Calculated properties

CaGeP$_2$O$_8$ (C2/c)
functional: r²SCAN
median optical transition energy: 12.56 eV

In$_2$Si$_2$S$_5$O (Cm)
functional: PBEsol+D3(BJ)
CBM effective mass: 0.52 m0

Sc2Fe2CoAl (C2/m), +2% biaxial strain in the (100) plane
functional: TM
near-Fermi-level density of states (DOS, window half-width ≈ 0.2 eV): 0.749 states/eV per atom
degree of spin polarisation around E$_F$: -9.63 %
max. atomic spin moment m$_s$: 1.766 Bohr magnetons

CaAuGa$_3$ (I4mm)
functional: r²SCAN
bulk modulus: 72 GPa

Mg2MnCl6 (C2/m), spins alternating (110) planes
functional: LDA
max. atomic spin moment m$_s$: 4.554 Bohr magnetons

Mn$_4$C$_3$O (Cmmm)
functional: optPBE-vdW
net magnetic moment μ: 1.29 μB/atom

CoGa2O6 (Pnnm), spins ferromagnetic
functional: r²SCAN
atomic volume: 10.2 Å³/atom

Cu2MgGeSe4 (I-4)
functional: PBEsol
remark: doubtful: the gap is so narrow that the bands may be crossed or inverted
calculated E$_g$^dir: 0.138 eV

RaCrS$_2$ (P4/nmm)
functional: r²SCAN
atomic volume: 25.5 Å³/atom

Pt$_2$In (P6$_3$/mmc), at 15 GPa
functional: r²SCAN
atomic volume: 15.8 Å³/atom

Rh2Li3 (R-3m), at 4 GPa
functional: WC
near-Fermi-level density of states (DOS, window half-width ≈ 0.2 eV): 0.902 states/eV per atom

FeAuSb$_4$ (P2/m), -1.5% biaxial strain in the (001) plane
functional: PET-OMat-S (machine-learned potential)
E(ε) − E(0): 4.030 meV per atom
average in-plane stress (σ$_{xx}$ + σ$_{yy}$)/2 (tensile > 0): -1.809 GPa

VWFe$_4$ (F$\bar{4}$3m)
functional: SCAN
near-Fermi-level density of states (DOS, window half-width ≈ 0.2 eV): 0.726 states/eV per atom
degree of spin polarisation around E$_F$: -0.18 %
max. atomic spin moment m$_s$: 2.234 Bohr magnetons

CO2 (Pbcn), at 2 GPa
functional: rVV10
calculated electronic band gap: 6.36 eV

KAg$_2$AsO$_4$ (I222)
functional: HSE06
atomic volume: 15.8 Å³/atom
measured: KAg2AsO4 (I-42m): volume = 15.42 Å³/atom (293 K, diffraction)

GaAlPAs (P3m1), +1.5% biaxial strain in the (0001) plane
functional: PBEsol
atomic volume: 22.0 Å³/atom

BaSrYVO$_6$ (I$\bar{4}$)
functional: LAK
remark: doubtful
orientationally averaged effective hole mass (harmonic average): 2.061 m0

barium metaniobate (Pmma), +1.6% biaxial strain in the (010) plane
functional: PBEsol
remark: doubtful
orientationally averaged effective hole mass (harmonic average): 2.051 m0

ScPt$_2$Cd (P4/mmm), at 10 GPa
functional: TM
atomic volume: 16.2 Å³/atom

R-niobia (C2/m), -1% biaxial strain in the (010) plane
functional: HSE06
calculated electronic band gap: 3.70 eV
measured: Nb2O5 (phase not stated): band gap = 3.4 eV (n-type)

Sc2VAsO8 (I-4)
functional: TASK
remark: doubtful
orientationally averaged effective hole mass (harmonic average): 2.571 m0

Ag$_4$ZrTe$_4$ (I$\bar{4}$2m)
functional: r²SCAN
atomic volume: 30.4 Å³/atom

Pd4NiAuSn2 (Pmmm)
functional: SevenNet-0 (machine-learned potential)
G$_H$: 28.99 GPa
modulus of elasticity (Hill average): 81.35 GPa
isotropic Poisson ratio (VRH): 0.403
polycrystalline longitudinal sound velocity: 3.922 km s⁻¹
polycrystalline transverse sound velocity: 1.581 km s⁻¹
elastic Debye temperature θ$_D$: 209.6 K

ordered AlSb$_{0.25}$As$_{0.75}$ (Amm2)
functional: WC
orientationally averaged effective hole mass (harmonic average): 0.214 m0